According to the study of adsorption in HSE06+D4 (starting from r2SCAN+rVV10's structures), Rb2HgSnSe4 (110) in No. 121 has a hydrogen adsorption energy E_ads at the HSE06-D4 level of 0.99 eV.
At the r2SCAN+rVV10 level, Hf2InC MAX phase (20-21) in No. 194 shows a γ_surf of 2.27 J/m^2.
According to r2SCAN with independent particles and HSE06's gap, at long wavelengths, Na2CdS2 in No. 156 (gap: HSE06, wavelength: 589, thickness: 500) has an index of refraction n(λ → ∞) at the independent-particle level of 2.15 and a long-wavelength birefringence in the independent-particle approximation of 0.035.
According to r2SCAN+rVV10, Ca2Pt3O8 in R-3m has an average volume per atom of 13.1 A^3/atom. Measurements on it find a volume of 13.13 Å³/atom (diffraction).
According to r2SCAN+rVV10, TiTaN2 (210) in No. 123 has a γ_surf of 2.14 J/m^2.
According to r2SCAN meta-GGA, ZrMoN2 (101) in No. 62 has a γ_surf of 2.03 J/m^2.
At the r2SCAN meta-GGA level, CaCo2As2 in No. 139 shows a formation enthalpy of -0.60 eV atom⁻¹.
At the r2SCAN+rVV10 level, cubic antiperovskite Ca3BiN (110) (remark: about 1.0 eV more on a face of like energy) shows an electron affinity Eea calculated with a semilocal XC functional of 1.19 eV and a semi-local DFT ionization potential (IP) of 1.88 eV.
At the r2SCAN meta-GGA level, Ta2CN (110) in No. 123 shows an electron work function of 3.53 eV.
At the r2SCAN meta-GGA level, TiAg20Au15 in No. 25 shows a modulus of rigidity of 30 GPa and a Young's modulus of 83 GPa.
According to r2SCAN meta-GGA, Ba2GaGeP in No. 11 has a density ρ of 4.59 g cm⁻³, an energy relative to competing phases of 41 meV/atom and an E_coh of 3.70 eV atom⁻¹.
According to r2SCAN meta-GGA, Lu2ScNi9 (11-20) in No. 160 has a γ_surf of 2.14 J/m^2.
At the HSE06 hybrid DFT level, In5SnSb3Te in No. 1 shows a calculated Eg^dir of 0.23 eV, a calculated band gap with SOC of 0.00 eV, a density ρ of 5.52 g cm⁻³ and an energy relative to competing phases of 11 meV/atom.
At the r2SCAN meta-GGA level, CuGeF6 in I4/mmm shows a maximum local magnetic moment of 0.82 Bohr magnetons, a μ0M of 0.11 T and an energy by which FM order is favored over the best competing order of 7 meV per magnetic atom.
According to r2SCAN meta-GGA, Re7Co3 in No. 4 (remark: the magnetic order is undecided) has a magnetic moment per atom of 0.26 μ_B/atom.
At the DFT (PBEsol) level, NbPtGe in No. 62 shows a formation enthalpy of -0.59 eV atom⁻¹.
At the r2SCAN meta-GGA level, CaInI3 in No. 63 shows a density ρ of 4.42 g cm⁻³, an energy relative to competing phases of 14 meV/atom and an E_coh of 2.97 eV atom⁻¹.
According to r2SCAN meta-GGA, Hf2SiC (10-11) in No. 194 has an electron work function of 3.92 eV.
At the r2SCAN meta-GGA level, TiTaSi in No. 69 shows a density ρ of 9.05 g cm⁻³, an energy relative to competing phases of -11 meV/atom, an E_coh of 6.43 eV atom⁻¹ and a N(EF) of 0.59 per eV per atom.
At the r2SCAN meta-GGA level, Sm2CoGa8 in No. 123 shows a density ρ of 7.57 g cm⁻³, an energy relative to competing phases of 44 meV/atom and a N(EF) of 0.35 per eV per atom.
According to r2SCANh, BaSr15In16O40 in P1 has a formation enthalpy of -2.35 eV atom⁻¹.
At the r2SCAN meta-GGA level, α-ZnP2 shows a r2SCAN electronic dielectric constant of 9.01.
According to DFT-LDA, the fluorine interstitial in Ta4N5 in No. 87 has a binding energy Eb of one inserted F atom of 0.09 eV, a relaxation volume of one F interstitial of 5.3 Å3 and a change in total cell magnetisation on addition of one fluorine atom of 0.00 Bohr magnetons.
According to r2SCAN meta-GGA, a neutral palladium vacancy defect in MoSi2-type Zr2Pd in No. 139 (Pd-rich) has a formation enthalpy of 2.21 eV.
At the r2SCAN meta-GGA level, B20 MnSi shows a density ρ of 5.83 g cm⁻³, an energy relative to competing phases of -11 meV/atom, an E_coh of 4.28 eV atom⁻¹ and a N(EF) of 0.25 per eV per atom. In experiments on it, the density is 5.98 g/cm³ (cubic).
At the the Bethe-Salpeter equation (on r2SCAN's bands) level, InPF6 in No. 166 (gap: HSE06) shows a lowest singlet exciton binding energy from the Bethe–Salpeter equation of 1.533 eV, a first bright exciton energy above S1 of 0.000 meV, a splitting between the lowest singlet and the first non-dark singlet of 0.000 meV, a first bright exciton's total oscillator strength of 6.81 per nm³, a first bright exciton's oscillator strength in its most strongly absorbed polarisation of 20.4 per nm³ and a singlet–triplet energy gap ΔEST of 2479.7 meV.
At the r2SCAN meta-GGA level, rock-salt YN (100) in No. 225 shows an IP of 3.33 eV.
According to r2SCAN meta-GGA, CuAuSn (001) in No. 139 has a γ_surf of 0.76 J/m^2.
At the r2SCAN+rVV10 level, NiIn8As7S32 in C2 shows a density ρ of 3.52 g cm⁻³, an energy relative to competing phases of 143 meV/atom and an E_coh of 3.31 eV atom⁻¹.
According to r2SCAN+rVV10, Cs2Ga3(As3O10)(AsO4)2 in C2/c (no spin) has an average volume per atom of 15.1 A^3/atom.
At the r2SCAN meta-GGA level, PrThRh2 in No. 38 (remark: 4f moments left out) shows a magnetic moment per atom of 0.00 μ_B/atom.
At the DFT-LDA level, TaSn2 (010) in No. 70 shows an electron work function of 4.39 eV.